1. Na4WO5 in P-1: r2SCAN volume 12.4 Å³ per atom
2. Ni₂(AsO₄)F in Cc, #9: r2SCAN+U formation energy -1.57 eV per atom
3. Li₂AgAu in Fm-3m, #225: PBEsol shear modulus 15 GPa, Young's modulus 41 GPa
4. sulvanite (Cu₃VS₄): r2SCAN+rVV10 volume 19.0 Å³ per atom; vs lab value: volume = 19.59 Å³/atom (diffraction)
5. BaZnP₂Se₆ in P2₁, #4: PBEsol shear modulus 7 GPa, Young's modulus 20 GPa
6. Mg₁₄CdMnO₁₆ in P4/mmm, #123: r2SCAN+U magnetic moment 0.00 μB per atom
7. CsSbAs in C2/m, #12: DD-RSH-CAM with spin-orbit coupling computed excess of the least direct gap over the band gap by DD-RSH-CAM 0.03 eV
8. Li₄Al₄Ti₂Nb₄WO₂₅ in P1, #1: HSE06 computed least direct gap 2.76 eV
9. LiMgTi₂TaC₂O₃ in R3m, #160, spin-orbit: if heavy: the bands' velocities (r2SCAN, with PBEsol's spin-orbit correction) plasma energy in r2SCAN, with any correction for spin-orbit coupling 3.73 eV
10. TaWSi4 in P4/mmm: r2SCANh density 9.54 g/cm³, energy above competing phases 45 meV/atom
11. MnTa₂O₆ in P4₂/mnm, #136: r2SCAN+U, with HSE06's ε∞ static dielectric constant 35.0; vs lab value: MnTa2O6 (Pbcn): static permittivity = 20.3 (ceramic, microwave frequency)
12. Th3P4-type Th₃Sb₄: HSE06 computed least direct gap 0.62 eV, density 9.44 g/cm³, energy above competing phases -100 meV/atom
13. PbLa₂S₄ in I-42d, #122: r2SCAN+rVV10 electron mass in the lightest direction 0.42 mₑ, electron mass in the heaviest direction 0.96 mₑ, density-of-states mass of the electrons 1.04 mₑ, electrons' distance to the next band at their edge 0.59 eV, electrons' least distance to the next band, among the states near their edge 0.36 eV, distance from the electrons' edge to the other spin's 0.00 eV
14. Ca₃Si₂C₂ in Cmmm, #65: HSE06 computed band gap 0.00 eV
15. monoclinic NaSbS₂ in C2/c, #15: r2SCAN, of the electrons alone, at long wavelengths birefringence 0.583, refractive index 2.616
16. Ga₉Al₃O₁₇ in R3m, #160: r2SCAN volume 11.6 Å³ per atom